DFT results

[PBEsol+DMFT] NbO in Pm-3m, pressurized to 2.5 GPa: maximum long-time d-shell magnetic moment in the paramagnetic phase = 0.096 μB, largest instantaneous d-shell moment m_inst = 1.579 μB, effective mass enhancement = 1.125
[HSEsol] SrPdZn2In in Imm2: volume = 21.5 Å^3/atom
[optB88-vdW] Ti4W in I4/m: computed VBM–CBM gap = 0.00 eV
[PET-OMat-S (machine-learned potential)] CoCu2In2 in P3m1, pressurized to 8 GPa: volume = 15.5 Å^3/atom
[rVV10] HfPt2S5Se in P3m1: ΔEf = -0.85 eV/atom
[DFT-PBEsol] Cd2HgZnSe4 in P3m1: ΔEf = -0.48 eV/atom
[DFT-HSE06] In4NAs2Sb in R3m: computed VBM–CBM gap = 0.00 eV
[PBEsol+DMFT] ZrTiNSe in R3m, using the ZrTiCSe cell parameters: maximum long-time d-shell magnetic moment in the paramagnetic phase = 0.218 μB, largest instantaneous d-shell moment m_inst = 1.556 μB, effective mass enhancement = 1.211
[DFT-PBEsol] β-Nb2C in P-31m: electronic DOS in a window of about ±0.2 eV centered on the Fermi energy = 0.470 states/eV per atom, structural energy difference relative to the P-3m1 form = -7.68 meV per atom
[DFT-r2SCAN] Sc6Ga2C in Fm-3m: polycrystalline longitudinal sound velocity = 6.225 km s⁻¹, vt (polycrystal) = 3.754 km s⁻¹, Debye temperature ΘD from the average sound velocity = 459.5 K
[HSE06+D3(BJ)] Cu2SbPS8 in C2: volume = 23.3 Å^3/atom
[PET-OMat-S (machine-learned potential)] MgCdO2 in R3m: volume = 14.5 Å^3/atom
[DFT-PBEsol] Cd6SeTe5 in P3m1: lowest ω_opt(Γ) (< 0 if imaginary) = 18.42 cm^-1, orientation-averaged phonon thermal conductivity at 300 K = 3.805 W m⁻¹ K⁻¹, lattice thermal conductivity perpendicular to the c axis at 300 K = 3.890 W m⁻¹ K⁻¹, κl,avg (300 K, no isotope scattering) = 3.855 W m⁻¹ K⁻¹
[SCAN] RuAl7 in P2/m: electronic DOS in a window of about ±0.2 eV centered on the Fermi energy = 0.360 states/eV per atom
[HISS] Sc2IrAg in Fm-3m: computed VBM–CBM gap = 0.00 eV
[DFT-r2SCAN] LaVO4 in I4_1/a, initial space group I41/a: bulk modulus = 136 GPa [experimental value: LaVO4 (P21/c): bulk modulus 106 GPa (equation of state)]
[DFT-PBEsol] NaIrS2 in P3m1: directionally averaged hole effective mass (harmonic mean) = 0.960 m_e
[TASK] CaMgSeS in Amm2, uniaxial [010] strain of -2.4%: computed VBM–CBM gap = 4.03 eV
[DFT (LDA)] Ba2CrNbS5O in I4mm (remark: not the ground state; doubtful: it includes the strain energy of another functional's geometry): formation energy referenced to the Fm-3m phases of Ba2CrNbO6 and Ba2CrNbS6 = 47.51 meV per atom
[DFT-r2SCAN] EuAgSeF in P4/nmm: volume = 19.7 Å^3/atom [experimental value: volume 19.89 Å³/atom (293 K, diffraction)]
[DFT-HSE06] SrSnS2 in Cm: computed VBM–CBM gap = 0.88 eV
[DFT-PBEsol] Mg3Cu3Ge in R-3m (remark: without LO-TO splitting): maximum zone-center phonon frequency (no LO-TO splitting) = 344 cm^-1
[DFT-HSE06] Sc3IrIn2Al3 in P-62m: electronic DOS in a window of about ±0.2 eV centered on the Fermi energy = 0.303 states/eV per atom
[DFT-PBEsol] MgPd2Cu in P4/mmm: bulk modulus = 142 GPa